DFT results

Within r²SCAN, Al3ZnNb2 (space group P63/mmc) (remark: metallic, and in good metals electrons carry most of the heat) is found to have a bulk-to-shear modulus ratio of 1.38, a longitudinal acoustic velocity of 7.12 km s⁻¹, a sound velocity v_T (shear mode) of 4.33 km s⁻¹, an average acoustic velocity of 4.78 km s⁻¹, a Debye temperature of 572 K and a κ_L,min of 1.4 W m⁻¹ K⁻¹. Al4AgPt3Ca2 (space group P-4m2) was studied in r²SCAN (remark: metallic, and in good metals electrons carry most of the heat), where its bulk-to-shear modulus ratio equals 4.65, its longitudinal acoustic velocity equals 4.15 km s⁻¹, its sound velocity v_T (shear mode) equals 1.70 km s⁻¹, its average acoustic velocity equals 1.92 km s⁻¹, its Debye temperature equals 214 K and its κ_L,min equals 0.59 W m⁻¹ K⁻¹. AgPd3B (space group Pm-3m) was studied in r²SCAN (remark: metallic, and in good metals electrons carry most of the heat), where its bulk-to-shear modulus ratio equals 2.84, its longitudinal acoustic velocity equals 4.85 km s⁻¹, its sound velocity v_T (shear mode) equals 2.38 km s⁻¹, its average acoustic velocity equals 2.67 km s⁻¹, its Debye temperature equals 327 K and its κ_L,min equals 0.90 W m⁻¹ K⁻¹. Within r²SCAN, Ti2Zn2BaO7 (space group Imm2) is found to have a bulk-to-shear modulus ratio of 2.84, a longitudinal acoustic velocity of 5.49 km s⁻¹, a sound velocity v_T (shear mode) of 2.69 km s⁻¹, an average acoustic velocity of 3.02 km s⁻¹, a Debye temperature of 386 K and a κ_L,min of 1.1 W m⁻¹ K⁻¹. Within r²SCAN, Ag4Mg2Sr3 (space group C2/m) (remark: metallic, and in good metals electrons carry most of the heat) is found to have a bulk-to-shear modulus ratio of 2.41, a longitudinal acoustic velocity of 3.42 km s⁻¹, a sound velocity v_T (shear mode) of 1.77 km s⁻¹, an average acoustic velocity of 1.98 km s⁻¹, a Debye temperature of 194 K and a κ_L,min of 0.42 W m⁻¹ K⁻¹. In the lab, ReB2 (P63/mmc) shows a mean speed of sound of 5.164 km/s (hexagonal ReB2 type, 295 K, resonant ultrasound spectroscopy) and a Debye temperature of 731 K (hexagonal ReB2 type, 295 K, from elastic constants, resonant ultrasound spectroscopy). Within r²SCAN, hexagonal ReB2 (space group P63/mmc) (remark: metallic, and in good metals electrons carry most of the heat) is found to have a bulk-to-shear modulus ratio of 1.22, a longitudinal acoustic velocity of 7.66 km s⁻¹, a sound velocity v_T (shear mode) of 4.79 km s⁻¹, an average acoustic velocity of 5.28 km s⁻¹, a Debye temperature of 754 K and a κ_L,min of 2.2 W m⁻¹ K⁻¹. Al4Rh5Sc (space group P4/mmm) was studied in r²SCAN (remark: metallic, and in good metals electrons carry most of the heat), where its bulk-to-shear modulus ratio equals 2.16, its longitudinal acoustic velocity equals 6.33 km s⁻¹, its sound velocity v_T (shear mode) equals 3.38 km s⁻¹, its average acoustic velocity equals 3.78 km s⁻¹, its Debye temperature equals 468 K and its κ_L,min equals 1.3 W m⁻¹ K⁻¹. Within r²SCAN, Zn6Cu6Mg (space group Immm) (remark: metallic, and in good metals electrons carry most of the heat) is found to have a bulk-to-shear modulus ratio of 2.30, a longitudinal acoustic velocity of 4.90 km s⁻¹, a sound velocity v_T (shear mode) of 2.57 km s⁻¹, an average acoustic velocity of 2.87 km s⁻¹, a Debye temperature of 359 K and a κ_L,min of 0.99 W m⁻¹ K⁻¹.